Computed values

We ran GGA-PBEsol on HfWO5 in Pm and found that its volume per atom is 13.6 Å³/atom.
When HfTa5N6 (hafnium tantalum nitride) in C2/m is calculated with SevenNet-0 (machine-learned potential), the volume per atom is 11.0 Å³/atom.
When PtCu5 intermetallic in Cmmm is calculated with GGA-PBEsol, the volume per atom is 12.0 Å³/atom.
We ran GGA-PBE on TiMoN2 in P-6m2 and found that its volume per atom is 9.8 Å³/atom.
We ran GGA-PBEsol on rock-salt InN in Fm-3m and found that its volume per atom is 12.6 Å³/atom. Measurements on InN (P63mc) find a volume of 15.39 Å³/atom (diffraction).
When VWN2 (vanadium tungsten nitride) in Imm2 is calculated with MACE-MPA-0 (machine-learned potential), the volume per atom is 9.4 Å³/atom.
We ran GGA-PBEsol on FePdSn4 in I422 and found that its volume per atom is 19.3 Å³/atom.
We ran PET-OMat-S (machine-learned potential) on SnGe2SeTe2 in Cm and found that its volume per atom is 28.5 Å³/atom.
We ran GGA-PBEsol on ordered AgSbTe1.5Se0.5 in I4/mmm and found that its volume per atom is 25.9 Å³/atom.
We ran GGA-PBEsol on Cr2SbTe in P-6m2 and found that its volume per atom is 20.1 Å³/atom.
When ordered Zr0.5Ti0.5Si in P21/m is calculated with GGA-PBEsol, the volume per atom is 16.0 Å³/atom.
When Ti in Fm-3m is calculated with r2SCAN meta-GGA, the volume per atom is 17.4 Å³/atom. As measured, Ti (P63/mmc) has a volume of 17.66 Å³/atom (diffraction).
When zircon-type YAsO4 is calculated with DFT-LDA, the volume per atom is 12.8 Å³/atom. Experiment gives it a volume of 12.40 Å³/atom (diffraction).
When HfSnGeSiO8 in C2 is calculated with GGA-PBEsol, the volume per atom is 10.0 Å³/atom.
We ran PET-OMat-S+D3(BJ) (machine-learned potential) on ordered In0.5Ga0.5S0.5Se0.5 in R3m and found that its volume per atom is 25.2 Å³/atom.
We ran GGA-PBEsol on CoPtRhCuAl8 in Cmmm and found that its volume per atom is 16.3 Å³/atom.